Calculated properties

At the PET-OMAD-S (machine-learned potential) level, AsKMg (P4/nmm) (+3% biaxial strain in (100), no Poisson relaxation) (remark: without LO-TO splitting) shows a maximum zone-center phonon frequency (no LO-TO splitting) of 281 cm^-1. At the PBEsol level, SrHfO3 (strontium hafnate) (Imma) (remark: without LO-TO splitting) shows a maximum zone-center phonon frequency (no LO-TO splitting) of 820 cm^-1. At the GFN1-xTB (tight binding) level, ordered Ga0.5Al0.5As (P3m1) (remark: without LO-TO splitting) shows a maximum zone-center phonon frequency (no LO-TO splitting) of 349 cm^-1. At the PBE level, ordered GaP0.75Sb0.25 (Amm2) (remark: without LO-TO splitting) shows a maximum zone-center phonon frequency (no LO-TO splitting) of 359 cm^-1. According to SevenNet-l3i5 (machine-learned potential), AlGa4TaTi4 (C2/m) (remark: without LO-TO splitting) has a maximum zone-center phonon frequency (no LO-TO splitting) of 311 cm^-1. At the WC level, CaH4Rb2 (I4/mmm) ((110) biaxial strain, ε = -2%) (remark: without LO-TO splitting) shows a maximum zone-center phonon frequency (no LO-TO splitting) of 1194 cm^-1. At the r2SCAN level, wurtzite SiGe (P63mc) (-1% uniaxial strain along [1-100]) (remark: without LO-TO splitting) shows a maximum zone-center phonon frequency (no LO-TO splitting) of 417 cm^-1. Experimentally, Si0.5Ge0.5 (diamond-type random alloy, Fd-3m) has a highest zone-centre phonon of 490 cm⁻¹ (film, 300 K, Raman scattering). At the r2SCAN level, BiOBr (bismuth oxybromide) (Pnma) ((001) biaxial strain, ε = +2.25%) (remark: without LO-TO splitting) shows a maximum zone-center phonon frequency (no LO-TO splitting) of 509 cm^-1. At the PET-OMat-S (machine-learned potential) level, GaInLi2O4 (C2/m) (remark: without LO-TO splitting) shows a maximum zone-center phonon frequency (no LO-TO splitting) of 538 cm^-1. At the rigid-ion Morse (force field) level, rutile tin dioxide (sheared by +1.2% between the [001] and [100] axes) (remark: without LO-TO splitting) shows a maximum zone-center phonon frequency (no LO-TO splitting) of 857 cm^-1. Experimentally, unstrained SnO2 (P42/mnm) has a highest zone-centre phonon of 781 cm⁻¹ (Raman). At the PET-OMat-S (machine-learned potential) level, AlMoRu2 (Fm-3m) (at 9 gigapascals) (remark: without LO-TO splitting) shows a maximum zone-center phonon frequency (no LO-TO splitting) of 322 cm^-1. According to PET-OMat-S (machine-learned potential), a sheet of Sb (remark: without LO-TO splitting) has a maximum zone-center phonon frequency (no LO-TO splitting) of 204 cm^-1. At the vdW-DF2 level, Na2PbO2 (sodium plumbite) (C2/c) (remark: without LO-TO splitting) shows a maximum zone-center phonon frequency (no LO-TO splitting) of 465 cm^-1. According to SCAN, Au3Cd (Pm-3m) (remark: without LO-TO splitting) has a maximum zone-center phonon frequency (no LO-TO splitting) of 145 cm^-1. At the PET-OMat-S+D3(BJ) (machine-learned potential) level, NbO10SbTa2 (Pmm2) (remark: without LO-TO splitting) shows a maximum zone-center phonon frequency (no LO-TO splitting) of 859 cm^-1. At the PET-MAD-S 1.6 (machine-learned potential) level, Sn3C3Si2 (P3m1) (remark: without LO-TO splitting) shows a maximum zone-center phonon frequency (no LO-TO splitting) of 643 cm^-1. According to r2SCAN, LiNaSc2Te4 (P4/mmm) (remark: without LO-TO splitting) has a maximum zone-center phonon frequency (no LO-TO splitting) of 257 cm^-1. At the SevenNet-l3i5 (machine-learned potential) level, CrN5Nb2Ta2 (C2/m) (remark: without LO-TO splitting) shows a maximum zone-center phonon frequency (no LO-TO splitting) of 522 cm^-1. According to SevenNet-0 (machine-learned potential), Li4CaCdSi2 (R-3m) (remark: without LO-TO splitting) has a maximum zone-center phonon frequency (no LO-TO splitting) of 379 cm^-1. At the LDA level, TlSe-type thallium indium diselenide (remark: without LO-TO splitting) shows a maximum zone-center phonon frequency (no LO-TO splitting) of 234 cm^-1. At the PET-MAD-S 1.6 (machine-learned potential) level, CGe2Sn3 (Cm) (remark: without LO-TO splitting) shows a maximum zone-center phonon frequency (no LO-TO splitting) of 534 cm^-1. According to PET-OMAD-S (machine-learned potential), ordered Ge1.5Sn1.5N4 (P-6) (remark: without LO-TO splitting) has a maximum zone-center phonon frequency (no LO-TO splitting) of 831 cm^-1. At the MACE-MPA-0 (machine-learned potential) level, SnZn3O4 (P3m1) (remark: without LO-TO splitting) shows a maximum zone-center phonon frequency (no LO-TO splitting) of 543 cm^-1. According to GFN1-xTB (tight binding), NiSi2 (nickel disilicide) (Fm-3m) (at 12 gigapascals) (remark: without LO-TO splitting) has a maximum zone-center phonon frequency (no LO-TO splitting) of 271 cm^-1. At the PET-OMat-S (machine-learned potential) level, Ga2N5Sc2Y (R3m) (remark: without LO-TO splitting) shows a maximum zone-center phonon frequency (no LO-TO splitting) of 655 cm^-1. At the PET-OMat-S (machine-learned potential) level, NaH (sodium hydride) (Fm-3m) (remark: without LO-TO splitting) shows a maximum zone-center phonon frequency (no LO-TO splitting) of 469 cm^-1. Experiment gives it a highest zone-centre phonon of 500.3 cm⁻¹ (powder, zone-centre TO phonon). According to PBE, AsMgNa (P4/nmm) (remark: without LO-TO splitting) has a maximum zone-center phonon frequency (no LO-TO splitting) of 304 cm^-1. According to PBEsol, AlNiRhRu (F-43m) (remark: without LO-TO splitting) has a maximum zone-center phonon frequency (no LO-TO splitting) of 333 cm^-1. According to CHGNet 0.3.0 (machine-learned potential), PbS2Sn (R-3m) (remark: without LO-TO splitting) has a maximum zone-center phonon frequency (no LO-TO splitting) of 184 cm^-1. At the PET-OMat-S (machine-learned potential) level, CoGe2Zr (Pmc2_1) (remark: without LO-TO splitting) shows a maximum zone-center phonon frequency (no LO-TO splitting) of 259 cm^-1. According to SevenNet-0+D3(BJ) (machine-learned potential), a 2D sheet of As2O3 (arsenic trioxide) (remark: without LO-TO splitting) has a maximum zone-center phonon frequency (no LO-TO splitting) of 750 cm^-1. According to MACE-MPA-0 (machine-learned potential), NiPdSi (P3m1) (remark: without LO-TO splitting) has a maximum zone-center phonon frequency (no LO-TO splitting) of 351 cm^-1.